Calculated properties

We ran r2SCAN on gamma-MoC (P-6m2) and found that its mean atomic volume is 10.3 Å³ per atom.

When Ir2Se3 (No. 60) (+1.5% biaxial strain in the (001) plane) is calculated with PBEsol, the mean atomic volume is 18.4 Å³ per atom.

When GaAl5As6 (Cm) (+2% uniaxial strain along [100]) is calculated with PBE, the mean atomic volume is 23.9 Å³ per atom.

We ran PBE+U on Sr2CoFeF9 (P21) and found that its mean atomic volume is 14.3 Å³ per atom.

When Nb3Mo3Al2 (No. 155) is calculated with PET-OMat-S (machine-learned potential), the mean atomic volume is 16.5 Å³ per atom.

When Ti (No. 191) is calculated with r2SCAN, the mean atomic volume is 17.1 Å³ per atom. When Ti (P63/mmc) is measured, the volume is 17.66 Å³/atom (diffraction).

When KSrCO3F (No. 187) is calculated with revPBE+D3(BJ), the mean atomic volume is 16.6 Å³ per atom. Measurements on it find a volume of 16.07 Å³/atom (293 K, diffraction).

When 4H-SiC (at 2 GPa) is calculated with GFN1-xTB (tight binding), the mean atomic volume is 11.2 Å³ per atom. Measurements on SiC (R3m) at ambient pressure find a volume of 10.33 Å³/atom (diffraction).

We ran SevenNet-l3i5 (machine-learned potential) on Zr3Al3C5 (No. 194) (+2% uniaxial strain along [0001]) and found that its mean atomic volume is 12.5 Å³ per atom.

When ScAlO3 (No. 148) (R3 order with 57% unlike pairs) is calculated with SevenNet-l3i5+D3(BJ) (machine-learned potential), the mean atomic volume is 10.1 Å³ per atom. As measured, ScAlO3 (Pnma) has a volume of 9.30 Å³/atom (283 K, diffraction).

We ran EAM (force field) on awaruite (FeNi3) (+0.5% uniaxial strain along [001]) and found that its mean atomic volume is 10.4 Å³ per atom. When unstrained FeNi3 (Pm-3m) is measured, the volume is 11.14 Å³/atom (diffraction).

We ran PET-OMat-S (machine-learned potential) on PbTiS3 (Pm-3m) (at 6 GPa) and found that its mean atomic volume is 20.4 Å³ per atom.

When Ga5AlP6 (No. 6) is calculated with LDA, the mean atomic volume is 19.8 Å³ per atom.

When MoVS4 (No. 187) (-0.5% biaxial strain in the (0001) plane) is calculated with LDA (remark: doubtful), the mean atomic volume is 16.3 Å³ per atom.

When TiSiO4 (No. 65) (-1% uniaxial strain along [001]) is calculated with MACE-MPA-0 (machine-learned potential), the mean atomic volume is 9.2 Å³ per atom.

We ran PET-OMAD-S (machine-learned potential) on In2Ga5N2Sb5 (Cm) (remark: doubtful: it relaxed to a cell whose proportions differ from the given one's by over 8%) and found that its mean atomic volume is 21.5 Å³ per atom.